* Mg₃ZnO₄ [R3̄m], neutral zinc vacancy, 32-atom host supercell, chemical potentials taken from the elemental phases: SevenNet-l3i5 (machine-learned potential) defect formation energy 4.62 eV
* Ga2TeSe [P63mc]: PBE+D3(BJ) calculated widest gap near the Fermi level 0.365 eV, calculated gap between filled and empty levels 0.365 eV; vs measured: GaTe0.5Se0.5 (alloy, monoclinic, C2/m): band gap 1.8 eV (nanostructure, photoluminescence)